Calculated properties

LAK gives Cr₂Te₃ (space group R3̄, no. 148) a calculated band gap of 0.00 eV.
HSE06@PBE gives a (101̄0) slab of cadmoselite (CdSe) (film thickness 18.7 Å) a calculated band gap of 1.75 eV. Measurements on bulk CdSe (P63mc) find a band gap of 1.7 eV (300 K).
rev-vdW-DF2 gives GeBiSbTe₄ (space group R3m, no. 160) a calculated band gap of 0.34 eV. When GeBiSbTe4 (trigonal, R-3m) is measured, the band gap is 0.2 eV.
PBE predicts that Rh₃Co₂Ru₇ (space group P6̄2m, no. 189) has a calculated band gap of 0.00 eV.
PBEsol gives a (101̄0) slab of anti-CdI2-type Ti₂O (film thickness 15.3 Å) a calculated band gap of 0.00 eV.
HSE06 predicts that a two-dimensional (2D) nanosheet of ordered GeSe₀.₂₅S₀.₇₅ has a calculated band gap of 1.67 eV.
HSE06 gives a two-dimensional (2D) nanosheet of GeSb₂S₂Te₂ (space group R3m, no. 160) (layer count 1) a calculated band gap of 0.29 eV.
LDA gives a (110) slab of 3C-SiC (space group F4̄3m, no. 216) (H-capped slab of thickness 4.6 Å) a calculated band gap of 2.57 eV. In the lab, bulk SiC (β, sphalerite, F-43m) shows a band gap of 2.3 eV (298 K).
PBEsol predicts that a two-dimensional (2D) nanosheet of ordered SnMg₀.₅Cd₀.₅O₂ has a calculated band gap of 1.91 eV.
HSE06@PBE predicts that KNa2AuO2 (space group Pnnm) has a calculated band gap of 3.52 eV.
PBEsol+D3 predicts that a (112̄0) slab of In₂AlP₂As (space group P3m1, no. 156) (film thickness 4.2 Å) has a calculated band gap of 1.90 eV.
PBE predicts that a two-dimensional (2D) nanosheet of rhombohedral WS₂ (N = 4 layers) has a calculated band gap of 1.02 eV. As measured, WS2 (R3m) has an optical gap of 2.0 eV (nanostructure, 1 layer, 295 K, photoluminescence).